First-principles data

Calculations on C2MoSi in R3m with r2SCAN yield a volume per atom of 10.3 Å^3/atom.
Calculations on TlNdS2 in R-3m (carriers: electrons) with full matrix elements in PBEsol, on HSE06's bands yield a μn computed using full matrix elements of 14 cm2/V·s.
With r2SCAN, we obtain for the C3S2Ta4(0001) surface in R3m a surface energy of 0.05 J/m2.
Calculations on the AgAlNa4Te4(011) surface in Pbca with r²SCAN+rVV10 (remark: perhaps lowered by a distortion) yield a surface energy of 0.36 J/m2.
With r2SCAN, we obtain for CaInNaPbSe4 in Imma (remark: without LO-TO splitting) an ω_max(Γ) of 220 1/cm.
With r2SCAN, we obtain for AlBO3 in C2/c a volume per atom of 7.5 Å^3/atom. Experimentally, AlBO3 (R-3c) has a volume of 7.91 Å³/atom (diffraction).
Calculations on Ag3Au2Rb in P6/mmm with r2SCAN yield a net magnetic moment μ of 0.00 μ_B/atom.
With HSE06, we obtain for CuGaSnTe4 in I-4 a net magnetic moment μ of 0.00 μ_B/atom.
Calculations on Ba7O12Ru2 in P2_12_12 with r2SCAN yield a ΔHf of -2.36 eV/atom.
Calculations on γ′-V2O5 in Pnma (temperature: 300) with r²SCAN+rVV10 yield a max. principal κL (300 K, BTE, r2SCAN) of 3.55 W/mK, an average lattice thermal conductivity κL at 300 K without isotope scattering (Boltzmann transport equation, r2SCAN) of 2.36 W/mK, a r2SCAN BTE 4ph share of heat-carrying phonon scattering at T = 300 K of 21.0 %, a thermal-conductivity-weighted median phonon mean free path at 300 K from r2SCAN BTE calculations of 4.5 nm, a BTE-calculated LTC along the a axis at 300 K using r2SCAN of 1.64 W/mK and a b-axis lattice thermal conductivity at 300 K from the Boltzmann transport equation with r2SCAN of 3.55 W/mK. When V2O5 (Pmmn) is measured, the thermal conductivity is 4.4 W/(m K) (298 K).
With r2SCAN, we obtain for AlNiSc2 in P4/mmm a volume per atom of 17.5 Å^3/atom.
With Boltzmann equation in PET-MAD, on a structure that the potential relaxed and DFT didn't, we obtain for GeO6Sn2 in P4_2/mnm (temperature: 300) an average κL at 300 K (MLIP, BTE) of 28.14 W/mK, a lattice contribution to the thermal conductivity at 300 K, maximum over all directions (Boltzmann transport, machine-learnt potential) of 29.84 W/mK, a lowest principal lattice thermal conductivity (LTC) at 300 K from a phonon BTE calculation with a machine learning potential (MLP) of 27.30 W/mK, a κL,max/κL,min at 300 K (MLIP, BTE) of 1.09, an average lattice thermal conductivity without isotope scattering at 300 K from the Boltzmann transport equation with a machine-learned interatomic potential of 29.56 W/mK and a mean relative phonon linewidth at 300 K (BTE, machine-learning potential) of 0.92 %.
With HSE06, we obtain for CsI5Sn2 in C2/m a calculated smallest direct gap of 1.31 eV and a calculated Eg (with SOC) of 1.14 eV.
Calculations on AsNaS2 in Cc with DD-r²SCANH with spin-orbit coupling yield a calculated bandgap energy of 2.69 eV. Experiment gives AsNaS2 (P21/c) a band gap of 2.23 eV.
Calculations on ordered K1.5Na0.5MgSiO4 in Pc with HSE06 yield a calculated smallest direct gap of 5.90 eV.
Calculations on C3Ti4 in R-3m with PBEsol yield a volume per atom of 11.2 Å^3/atom.